Computed values

Formula; Space group; System; Theory; Remark; Result; measured
cubic Ca5 Ge6 Pd6; Im-3m; (2 1 1) slab; r²SCAN; -; WF 3.63 eV; -
hexagonal Cu2 Ga1 Zr1; P63/mmc; -; r²SCAN; -; "mass per unit volume 7.91 g/cm3; formation energy with respect to competing phases 21 meV atom⁻¹; crystal binding energy relative to isolated atoms 4.45 eV atom⁻¹; N(E_F) 0.42 per eV per atom"; -
orthorhombic Tl2AlF5·H2O; Cmcm; no spin; r²SCAN+rVV10; -; V/N 13.3 Å^3/atom; -
tetragonal In2 S8 Zn5; I-4m2; -; HSE06; -; "calculated E_g^dir 2.63 eV; calculated band gap including spin-orbit coupling 2.62 eV"; In2 S8 Zn5 (P3m1): band gap 2.88 eV (powder, diffuse reflectance)
rhombohedral Cl3 Ir1 Te6; R-3c; -; HSE06+D3; -; formation energy from the elements -0.43 eV atom⁻¹; -
tetragonal Bi2 O6 Ru1; P42/mnm; -; r²SCAN; -; formation energy from the elements -1.10 eV atom⁻¹; -
Ba(OH)I; Pnma; -; r²SCAN; -; "electron DOS mass 0.37 m_0; hole DOS mass 4.34 m_0; closest approach in energy of the next band to the lowest conduction band in the vicinity of the CBM 0.07 eV; m*_e along the lightest axis 0.31 m_0; maximum directional electron effective mass 0.43 m_0; splitting between the spin-up and spin-down conduction band minima 0.00 eV"; -
larnite (Ca2SiO4); -; -; r²SCAN, at 300 K with vibrations; -; V(300 K) from r2SCAN with phonon contributions 12.45 Å^3/atom; volume 12.37 Å³/atom (diffraction)
half-Heusler ScAuSn; F-43m; -; rev-vdW-DF2; without spin-orbit coupling; calculated E_gap 0.13 eV; -
AgCdF3; Pnma; -; r²SCAN+rVV10; -; formation energy from the elements -1.94 eV atom⁻¹; -
triclinic Ni13 O42 Sr18; P1; -; r²SCAN+U; the magnetic order is undecided; net magnetic moment μ 0.05 Bohr magnetons per atom; -
stannite CuZn2GaSe4; I-42m; -; r²SCAN; -; formation energy from the elements -0.71 eV atom⁻¹; -
orthorhombic Cr1 Ni1 O4; Cmcm; -; r²SCAN; -; B_0 88 GPa; -
rhombohedral S3 Se2 Y6; R-3m; -; r²SCAN+rVV10; -; formation energy from the elements -2.00 eV atom⁻¹; -
hexagonal P4 Ru6 Zr1; P-6m2; -; r²SCAN, from the Fermi surface; -; mean free-carrier plasma frequency ω_pl 2.87 eV; -
tetragonal O6 Rh2 Te1; P42/mnm; -; HSE06; -; calculated E_gap 1.48 eV; -
monoclinic Co1 Cu2 O5 Si1; C2/m; -; r²SCAN+U; without LO-TO splitting; highest phonon wavenumber at q = 0 (without LO–TO splitting) 964 cm-1; -
full-Heusler Ni2HfSn; Fm-3m; -; r²SCAN; -; formation energy from the elements -0.48 eV atom⁻¹; -
TaTe5; Cmcm; -; Meep, on r²SCAN; -; "wire-grid polarizer extinction ratio at 365 nm 26.2 dB; transmittance of the wire-grid polariser at a wavelength of 365 nm 65 %"; -
cubic Cd3 Se4 Zn1; P-43m; -; HSE06; -; calculated E_g^dir 1.65 eV; -
triclinic Ag1 Ga1 S5 Zn3; P1; -; phonons at Γ and the response to a field (r²SCAN+rVV10); -; "DC dielectric constant specified in the AMSET settings 8.5; effective polar optical phonon energy ħω_po 40 meV"; -
rhombohedral C4 Ta1 Zr3; R-3m; -; r²SCAN; -; formation energy from the elements -0.95 eV atom⁻¹; -
wurtzite-derived Mg2SbN3; -; -; Boltzmann equation in r²SCAN; -; "proportion of κ_L due to wave-like phonon tunnelling at room temperature (Boltzmann equation, r2SCAN) 0.36 %; lattice thermal conductivity anisotropy ratio κ_max/κ_min at room temperature (BTE, r2SCAN) 1.25; lattice thermal conductivity along the least conductive direction at room temperature (r2SCAN) 38.3 W/(m K); r2SCAN BTE mode-averaged phonon linewidth normalized by frequency at room temperature 0.48 %; Tr(κ_L)/3 at room temperature from DFT (r2SCAN) and the Boltzmann transport equation 41.67 W/(m K)"; -
rhombohedral Ce1 O7 Pa2; R-3m; -; the Bethe-Salpeter equation for an X-ray absorption spectrum (on r²SCAN's bands); at one of O's 4 sites; σ_abs at the first O K-edge XAS peak (BSE) 0.66 Mb; -